First-principles data

We ran r2SCAN+rVV10 on Ag2BeGeTe4 (I-4) (temperature: 300) and found that its r2SCAN BTE lattice thermal conductivity along c at 300 K is 1.39 W/m·K.

We ran r²SCAN on the (110) PON surface (Ima2) (remark: may be polar) and found that its surface energy σ is 1.77 J m-2.

We ran r2SCAN+DMFT at 600 K with a fixed double counting, paramagnetic, with an assumed rate for phonons on Ca2CuN2 (I4/mmm) (double counting: fixed, bands: r2scan, kelvin: 600) (remark: with mostly assumed scattering) and found that its electrical resistivity ρ of the paramagnetic phase at 600 K from DMFT is 108 μΩ cm and its paramagnetic-state thermoelectric power at 600 K from dynamical mean-field theory is -9 uV/K.

When La4Sb3 (I4/mmm) is calculated with PBEsol, the average volume per atom is 32.9 A^3/atom. Experimentally, La4Sb3 (I-43d) has a volume of 31.89 Å³/atom (diffraction).

When Hf2AlC MAX phase (P63/mmc) is calculated with r²SCAN, the E_f is -0.77 eV/atom.

We ran PBEsol on CoScTe (F-43m) and found that its incompressibility is 125 GPa.

When half-Heusler ZrCoSb is calculated with r2SCAN, at 300 K with vibrations, the vibrationally corrected r²SCAN volume at 300 K is 18.75 A^3/atom.

When chalcopyrite BeSnAs2 (temperature: 300) is calculated with Boltzmann equation in r2SCAN+rVV10, the BTE-calculated mean phonon thermal conductivity κph at 300 K using the r²SCAN functional is 25.09 W/m·K, the worst-direction phonon thermal conductivity kph at 300 K (Boltzmann transport, r2SCAN) is 22.75 W/m·K, the κL,max/κL,min at 300 K (r2SCAN, BTE) is 1.15, the mean phonon Γ/ω at 300 K (r2SCAN BTE) is 0.28 % and the relative coherence contribution to the lattice thermal conductivity at 300 K (BTE, r2SCAN) is 0.45 %.

When inverse perovskite LiBaH3 (temperature: 900, bands: hse06, carriers: holes, doping: 19) is calculated with phonons at Γ and the response to a field (r2SCAN), the low-frequency dielectric constant used as input to AMSET is 13.7 and the effective polar optical phonon energy is 116 meV.

When the (110) FeSb2 surface (Pnnm) (spin-unpolarized) is calculated with PBEsol, the work function Φ is 4.25 eV.

We ran HSE06 on PtTiO4 (P21/m) and found that its calculated bandgap energy is 2.55 eV.

We ran r²SCAN on ZnAl2SiN4 (Pmn21) (temperature: 300) and found that its r2SCAN BTE lattice thermal conductivity along c at 300 K is 77.17 W/m·K.

We ran r²SCAN on the (121) Li5SiSb4 surface (P4/m) and found that its work function Φ is 3.93 eV.

When NiRu(BO3)2 (R-3) is calculated with r2SCAN+U, the calculated bandgap energy is 0.26 eV.

We ran time-dependent r2SCAN on W2RuB12 (Immm) and found that its energy loss at the strongest EEL peak by time-dependent density functional theory is 26.1 eV.

When ScW2C3 (P63/mmc) is calculated with r²SCAN, the E_f is -0.36 eV/atom.

We ran r²SCAN on the (201) Th2Ge2NbN7 surface (P-421m) (remark: may be polar) and found that its surface energy σ is 1.40 J m-2.

When Lu3Al(TeO6)(BO3)2 (R3) (temperature: 300) is calculated with r²SCAN, the r2SCAN BTE lattice thermal conductivity along c at 300 K is 6.63 W/m·K.

When RuOsIr4Zn2Ga4Ge4 (Pnn2) is calculated with r²SCAN, the E_f is -0.33 eV/atom.

When the (111) surface of RuAl3 (I4/mmm) is calculated with r²SCAN, the work function Φ is 4.33 eV.

When ZnTiMoO6 (P3) is calculated with r2SCANh, the E_f is -2.35 eV/atom.

We ran r²SCAN on Hf4Ni4Ga2SbAs (I-42m) and found that its incompressibility is 147 GPa.

When NbWTc2 (Fm-3m) is calculated with r²SCAN, the net magnetic moment μ is 0.00 Bohr magnetons per atom.

We ran r²SCAN on Mg2BeSi3P6 (I-42d) and found that its average volume per atom is 19.5 A^3/atom.

We ran r2SCAN+rVV10 on the (20-1) Sr2Mg2Sb3 surface (C2/m) and found that its surface energy σ is 0.70 J m-2.

We ran r2SCAN+rVV10 on the (001) CsKIn2Sb8 surface (C2) (remark: may be polar) and found that its surface energy σ is 0.44 J m-2.

We ran r²SCAN on CaSc7O8 (Fm-3m) and found that its D_calc is 4.46 g/cc, its cohesive energy (E_coh) is 6.42 eV/atom and its DOS at the Fermi level is 0.378 per eV per atom.

We ran r2SCAN+U on CaCo5O10 (Cc) and found that its average volume per atom is 11.7 A^3/atom.

When Nb4MoGaAl2 (Fmmm) is calculated with r²SCAN, the calculated bandgap energy is 0.00 eV.

When AgZn2InS4 (I-4) (carriers: holes) is calculated with HSE06 with spin-orbit coupling where it matters, averaged at 300 K, the ⟨mh*⟩ (HSE06) is 0.88 mₑ.

We ran r²SCAN on LiGaO2 (Cm) and found that its net magnetic moment μ is 0.00 Bohr magnetons per atom.

When BiGa2Te2 (R3m) is calculated with HSE06+D3, the D_calc is 6.68 g/cc.